Calculated properties

Compound & Symmetry & System & experiment & Method & Remark & Result \\
\hline
Mg5 O7 Zn2 & No. 139 & - & - & DFT-HSE06 & - & theoretical direct gap Eg,dir 5.278 eV \\
HfRe3S6Te2 & P3m1 & - & - & DFT (LDA) & - & density of states within about 0.4 eV of the Fermi energy 0.715 states/eV per atom \\
ordered Sn0.5Ge0.5O2 & No. 47 & - & - & HISS & - & average volume per atom 10.5 Å^3/atom \\
Ga1 La1 Se2 & No. 4 & - & - & DFT (LDA) & - & average volume per atom 23.4 Å^3/atom \\
ordered Cd0.75Zn0.25Se & No. 115 & - & - & PET-MAD-S 1.6 (machine-learned potential) & - & second-order elastic constant C44 25.94 GPa; Poisson's ratio (Voigt–Reuss–Hill average) 0.336; vL (polycrystal) 3.723 km/s; vt (polycrystal) 1.849 km/s; Debye temperature (elastic) 205.4 K \\
TiSn3O8 & C222 & - & - & DFT-PBEsol & - & isotropic average of the lattice thermal conductivity tensor at 300 K 12.52 W m⁻¹ K⁻¹; orientation-averaged phonon thermal conductivity at 300 K for isotopically pure material 12.69 W m⁻¹ K⁻¹ \\
Ga2 La1 Mg1 & No. 123 & - & - & DFT-HSE06 & - & theoretical Eg 0.00 eV \\
Al1 N5 Sb4 & No. 119 & - & - & DFT (LDA) & - & average volume per atom 15.9 Å^3/atom \\
Cr1 Mo1 V2 & No. 225 & uniaxial strain ∥ [110]: -0.75% & - & HISS & - & density of states within about 0.2 eV of the Fermi energy 0.660 states/eV per atom; Fermi velocity averaged over the Fermi surface 6.284 10⁵ m/s; energy relative to the unstrained structure 14.13 meV/atom; σ_uniaxial (tensile > 0) 6.027 GPa \\
Lu1 O4 Sb1 & No. 88 & - & - & AM05 & - & electron band mass 0.34 m_0 \\
As2 Li2 Rb1 Sc1 & No. 164 & - & - & DFT-PBEsol & - & electron band mass 0.58 m_0 \\
ordered In0.5Al0.5BAs2 & No. 25 & - & - & HLE17 & - & electron band mass 0.09 m_0 \\
Y3Cu2PdIn3 & P-62m & - & - & TM & doubtful & ΔH_mix relative to YCuIn (P-62m) and YPdIn (P-62m) 14.94 meV/atom \\
Hf1 Li1 Zn1 & No. 187 & fixed HfCuZn cell & - & HSE03 & - & theoretical Eg 0.00 eV \\
Al3 Mn1 Rh2 & No. 123 & (001) biaxial strain, ε = -1.5% & - & revTPSS & - & theoretical Eg 0.00 eV \\
Al1 F6 K2 & No. 164 & - & - & DFT-PBEsol & - & density of states within about 0.2 eV of the Fermi energy 1.420 states/eV per atom; Voigt–Reuss–Hill shear modulus 11.97 GPa; VRH Young's modulus 31.61 GPa; second-order elastic constant C11 51.67 GPa; second-order elastic constant C12 23.83 GPa; second-order elastic constant C13 19.50 GPa \\
Au1 Ni4 & No. 166 & at a pressure of 4 GPa & - & DFT (LDA) & - & net magnetic moment μ 0.45 μB per atom \\
Ca1 Cu1 Y2 & No. 123 & - & - & DFT (LDA) & - & heat of formation -0.04 eV/atom \\
Sn3Ge2CPb2 & R3m & - & - & DFT-PBEsol & - & Debye temperature (elastic) 185.0 K \\
Sc3Y2GaN6 & P-6m2 & - & - & DFT-PBEsol & without LO-TO splitting & ω_max(Γ) 757 cm⁻¹ \\
MgGeO2 & P63mc & - & - & DFT-HSE06 & - & theoretical Eg 2.38 eV \\
Mn1 V3 & No. 123 & - & - & DFT-r2SCAN & - & mass density 6.961 g/cm³; avg. NN distance rNN 2.506 Å; lattice constant a 2.891 Å; c-axis lattice parameter 5.932 Å; mean distance between the manganese site and the 8 closest atoms 2.486 Å \\
V2ZrN & Cmmm & - & - & HISS & - & theoretical Eg 0.00 eV \\
N3 Y1 Zr2 & No. 139 & - & - & DFT-HSE06 & - & average volume per atom 12.6 Å^3/atom \\
chalcopyrite CuGaSe2 & No. 122 & (100) biaxial strain, ε = +1% & - & DFT-PBEsol & - & lowest optical phonon frequency at Γ (imaginary shown as negative) 64.38 cm⁻¹ \\
MgSiAs2 & Pna21 & - & - & PET-MAD-S 1.6 (machine-learned potential) & - & Voigt–Reuss–Hill shear modulus 30.95 GPa; VRH Young's modulus 79.36 GPa; Poisson's ratio (Voigt–Reuss–Hill average) 0.282; vL (polycrystal) 5.351 km/s; vt (polycrystal) 2.948 km/s; Debye temperature (elastic) 341.1 K \\
Na1 S1 Te1 Y1 & No. 160 & - & - & DFT-PBEsol & - & theoretical direct gap Eg,dir 1.946 eV \\
Pd1 Pt1 Ti6 & No. 200 & - & - & HISS & - & lowest optical phonon frequency at Γ (imaginary shown as negative) 129.4 cm⁻¹ \\
In1 Pd3 Se2 Sn1 & No. 166 & - & - & PET-OMat-S (machine-learned potential) & - & bulk modulus B0 69 GPa \\
SrNiTeO6 & P312 & +1.2% biaxial strain in the (0001) plane & - & DFT-r2SCAN & - & static εr 10.2 \\
InTe & C2/m & - & InTe (Fm-3m): volume = 29.22 Å³/atom (diffraction) & rVV10 & - & average volume per atom 37.4 Å^3/atom \\
C1 Mo1 N3 Ti3 & No. 160 & - & - & PET-MAD-S 1.6 (machine-learned potential) & - & average volume per atom 9.8 Å^3/atom \\